Within HSE06@PBE, monoclinic MoS<sub>4</sub>W in Cm, No. 8 is found to have a computed VBM–CBM gap of 1.41 eV. Experimentally, MoS4W (alloy, P63/mmc) has a band gap of 1.4 eV (photoluminescence at ambient conditions). tetragonal Ni<sub>2</sub>Pt in I4/mmm, No. 139 was studied in PBEsol, where its formation energy from the elements equals -0.03 eV per atom. Within PBE, CsRbCd8As6 in P2/m is found to have an atomic volume of 28.7 Å³/atom. Pb substituting for Ag in delafossite AgInO2 in R-3m (1 in 7) was studied in r2SCAN (remark: doubtful: it includes the strain energy of another functional's geometry), where its substitutional energy equals 0.34 eV. A substitutional Ge impurity at the Al site (Ge<sub>Al</sub>) (site 2 of 3) in monoclinic Al<sub>3</sub>Ga<sub>3</sub>In<sub>2</sub>N<sub>8</sub> in Pm, No. 6 (1 in every 6 substituted) was studied in PBE (remark: doubtful: it includes the strain energy of another functional's geometry), where its substitutional energy equals 3.47 eV. triclinic SSe<sub>3</sub>W<sub>2</sub> in P-1, No. 2 was studied in PBE0@PBE, where its computed largest spacing between adjacent energy levels near the Fermi level equals 2.083 eV and its computed electronic gap between occupied and empty levels equals 2.083 eV. orthorhombic O<sub>2</sub>Rb<sub>2</sub>Sn(100) surface in P2<sub>1</sub>2<sub>1</sub>2<sub>1</sub>, No. 19 (film thickness 11.8 Å) was studied in r²SCAN+D3(BJ), where its computed VBM–CBM gap equals 2.34 eV. Within HSEsol, a neutral Pt-site vacancy (V<sub>Pt</sub>) in tetragonal H<sub>4</sub>Li<sub>2</sub>Pt in I4/mmm, No. 139 (supercell size: 28 atoms) is found to have a computed largest spacing between adjacent energy levels near the Fermi level of 2.072 eV and a computed electronic gap between occupied and empty levels of 2.072 eV. orthorhombic Mo<sub>2</sub>NbW<sub>2</sub>(010) surface in Fmmm, No. 69 (film thickness 9.0 Å) was studied in PW91, where its electronic density of states at the Fermi level N(E<sub>F</sub>) equals 0.790 states/eV per atom. tetragonal Cs<sub>2</sub>FH<sub>5</sub>Mn in I4mm, No. 107 was studied in PBEsol (remark: doubtful), where its m<sub>h</sub>* (harmonic average over directions) equals 3.028 m_e and its largest atomic spin magnetic moment equals 2.174 Bohr magnetons. Neutral Cu in an interstitial position (Cu<sub>i</sub>) in trigonal C<sub>2</sub>GeSn<sub>3</sub> in P3m1, No. 156 (24-site supercell, all Δμ = 0 relative to the elemental phases) was studied in PET-MAD-S 1.6 (machine-learned potential), where its ΔE<sub>f</sub> equals 1.51 eV. A substitutional Sb impurity at the Si site (Sb<sub>Si</sub>) (site 1 of 2) in orthorhombic GeO<sub>8</sub>Si<sub>3</sub> in Cmmm, No. 65 (1 in every 6 substituted) was studied in PBEsol (remark: doubtful), where its total spin magnetic moment of the cell equals 0.248 Bohr magnetons and its largest atomic spin magnetic moment equals 0.081 Bohr magnetons.